With MS2, we obtain for NaLaTi2O6 (I-42m) a formation enthalpy of -3.2 eV per atom.
With LAK, we obtain for ordered Mg₀.₆Zn₀.₄O (R3̄m) (under an applied pressure of 2 GPa) a hole eff. mass (directional harmonic avg.) of 1.267 m₀.
In experiments on unstrained AuIn2 (Fm-3m), the band gap is 0 eV (a metal, no gap). Calculations on AuIn2 (Fm-3m) (-0.5% biaxial strain in the (001) plane) with DFT-LDA yield a calculated bandgap of 0.0 eV.
With DFT (PBEsol), we obtain for BiRb₃ (Fm3̄m) (under an applied pressure of 2 GPa) a hole eff. mass (directional harmonic avg.) of 0.683 m₀.
With PET-MAD-S 1.6 (machine-learned potential), we obtain for TiZrBa₂O₆ (Pmm2) ((001) biaxial strain, ε_∥ = +3%, ε_⊥ = 0) an energy relative to the unstrained structure of 27.16 meV per atom and a mean biaxial stress (tension positive) of 9.615 GPa.
With rev-vdW-DF2, we obtain for Ga₃In₃S₂Se₄ (Cm) (-1% [100] uniaxial strain) a hole eff. mass (directional harmonic avg.) of 0.172 m₀, an energy relative to the unstrained structure of 0.292 meV per atom and an axial stress under uniaxial loading (tensile positive) of -0.279 GPa.
With PBE+D3, we obtain for Sb₄S₄BrI₃ (Pm) (+1% [001] uniaxial strain) a hole eff. mass (directional harmonic avg.) of 1.003 m₀.
As measured, SiC (F-43m) has a smallest direct gap of 6.0 eV (3C, 298 K). With DFT (PBEsol), we obtain for 3C-SiC (F-43m) a calculated lowest direct bandgap of 4.443 eV.
With HSE06@PBE, we obtain for ordered Ga₀.₅Al₀.₅N (P3m1) (+1% isotropic strain within the (0001) plane) a calculated lowest direct bandgap of 4.006 eV.
Calculations on V₂CO (R3̄m) (-3% isotropic strain within the (0001) plane) with LAK yield an average DOS within approximately ±0.2 eV of the Fermi level of 0.499 states/eV per atom and a Fermi velocity averaged over the Fermi surface of 4.169 10⁵ m/s.
With PW91, we obtain for SrCaHfTaO6 (I-4) an average DOS within approximately ±0.2 eV of the Fermi level of 0.243 states/eV per atom.
Calculations on NiGe (F-43m) with DFT-LDA yield a formation enthalpy of 0.4 eV per atom.
Calculations on fluorite-type stannic oxide with rev-vdW-DF2 (remark: doubtful) yield an average DOS within approximately ±0.2 eV of the Fermi level of 0.009 states/eV per atom.
Calculations on NiCoFe₂ (P3m1) with EAM (force field) (remark: without LO-TO splitting) yield a highest optical phonon frequency at Γ of 291 cm^-1.
Calculations on TiSmO₂S (P4/mmm) with r2SCAN meta-GGA yield an average DOS within approximately ±0.2 eV of the Fermi level of 1.059 states/eV per atom, a spin polarisation of the electronic states near the Fermi level of 86.59 % and a largest atomic spin magnetic moment of 5.337 μB.
Calculations on Sb4S3Se3 (Pmc21) (+1.2% uniaxial strain along [001]) with MACE-MPA-0+D3(BJ) (machine-learned potential) yield a mean atomic volume of 26 A^3/atom.
Calculations on LiNaCs₄Sb₂Cl₁₂ (I4/mmm) (-1% [001] uniaxial strain) with HSE06@PBE yield a calculated lowest direct bandgap of 1.813 eV.
Calculations on Pd₂Mn (Pnma) (+1.5% uniaxial deformation along [001], cell otherwise fixed) with DFT (PBEsol) yield a magnetic moment of 0.0 Bohr magnetons per atom.
Calculations on Al₆CoRhRu₄ (P4mm) with PET-OMat-S (machine-learned potential) yield a mean atomic volume of 13 A^3/atom.
With DFT (PBE), we obtain for gallium antimonide a mean atomic volume of 30 A^3/atom.
With DFT (PBEsol), we obtain for HfTiC2 (P4/mmm) a B_0 of 255 GPa.
With rVV10, we obtain for CdSrPF (P4/nmm) a formation enthalpy of -1.9 eV per atom.
Calculations on AlLa₂As₃ (P6̄m2) (under an applied pressure of 1 GPa) with PET-OMAD-S (machine-learned potential) yield a mean atomic volume of 25 A^3/atom.
With DFT (PBE), we obtain for Pt₃PdSiGe₃ (Pm) an average DOS within approximately ±0.2 eV of the Fermi level of 0.280 states/eV per atom.